Task: estimate the DFT-PBE result for CdHgSSe (space group P3m1).
Answer: heat of formation -0.38 eV per atom

Task: estimate the DFT-PBEsol result for full-Heusler MoCo2Ge.
Answer: lowest zone-center optical phonon frequency (negative if imaginary) -71.04 1/cm

Q: What does PET-OMat-S (machine-learned potential) give for CoNi2Al3 (space group P2_1/m, no. 11)?
A: The heat of formation is -0.63 eV per atom.

Task: estimate the PET-OMat-S+D3(BJ) (machine-learned potential) result for LaScBr4Cl2 (space group Pm, no. 6) (uniaxial [001] strain of +0.75%).
Answer: energy difference ΔE with respect to the unstrained lattice 0.065 meV per atom and uniaxial normal stress (compression negative) 0.097 GPa

Q: What does RPBE give for bcc vanadium (P = 3 GPa)?
A: The mean density of states in a window of roughly ±0.2 eV centred on EF is 1.806 states/eV per atom and the mean carrier speed at the Fermi energy is 3.845 10⁵ m/s.

Q: What does DFT-PBE give for Al7P4As3 (space group R3m, no. 160) (R3m ordering, 43% unlike pairs)?
A: The unit-cell edge length a is 3.960 angstrom, the unit-cell edge length c is 67.92 angstrom, the density is 2.902 g/cc and the average nearest-neighbor distance is 2.404 angstrom.

Task: estimate the r2SCAN+D4 result for SbGaSe2Te (space group Pm, no. 6) (uniaxial [100] strain of +4.5%).
Answer: mean density of states in a window of roughly ±0.2 eV centred on EF 0.262 states/eV per atom

Q: What does PET-OMAD-S (machine-learned potential) give for ordered Sn0.25Si0.25Ge0.5 (space group P3m1, no. 156)?
A: The lowest zone-center optical phonon frequency (negative if imaginary) is 50.19 1/cm.

Task: estimate the PBE+D3(BJ) result for MoReS2Se2 (space group Cm) (-2.4% uniaxial strain along [010]) (remark: doubtful: the cells may differ in a second way, such as a distortion that only some of them made, so their differences needn't come from the stated change).
Answer: mean density of states in a window of roughly ±0.4 eV centred on EF 0.400 states/eV per atom, energy difference ΔE with respect to the unstrained lattice 7.249 meV per atom and uniaxial normal stress (compression negative) -4.298 GPa

Q: What does PBE+D3(BJ) give for ordered In0.25Ga0.75Se (space group P3m1, no. 156) (+2% (0001) biaxial strain)?
A: The ε⊥ (normal to the (0001) plane) is -1.375 %.

Task: estimate the DFT-PBE result for zinc-blende aluminum antimonide.
Answer: heat of formation -0.18 eV per atom
Experiment gives it a formation enthalpy of -50.4 kJ/mol.

Q: What does DFT-PBEsol give for MnCoPt6 (space group P4mm) (+0.5% uniaxial strain along [100])?
A: The unit-cell edge length c is 7.700 angstrom, the density is 18.62 g/cc, the average nearest-neighbor distance is 2.705 angstrom, the shortest Co–neighbor distance in the first coordination shell is 2.686 angstrom, the distance from Co to its farthest first-shell neighbor is 2.734 angstrom and the strain averaged over the two transverse directions is -0.175 %.

Task: estimate the optB88-vdW result for AgAuSe (space group Cmcm) (remark: doubtful: it relaxed to a cell whose proportions differ from the given one's by over 8%).
Answer: lowest zone-center optical phonon frequency (negative if imaginary) 35.76 1/cm

Q: What does DFT-PBE give for ordered LiAgSnSb1.5As0.5 (space group Fmm2, no. 42) (-2.4% (100) biaxial strain) (remark: doubtful)?
A: The mean density of states in a window of roughly ±0.2 eV centred on EF is 0.160 states/eV per atom.

Task: estimate the PET-OMAD-S (machine-learned potential) result for ordered Sb0.5PAs0.5Ga (space group Imm2, no. 44) (-3% (100) biaxial strain).
Answer: volume per atom 21.3 Å³/atom

Q: What does Stillinger-Weber (force field) give for ordered HgSe0.25Te0.5S0.25 (space group Aem2, no. 39) (-2.25% (001) biaxial strain, out-of-plane dimension fixed)?
A: The energy difference ΔE with respect to the unstrained lattice is 10.53 meV per atom and the average in-plane stress (σxx + σyy)/2 (tensile > 0) is -2.591 GPa.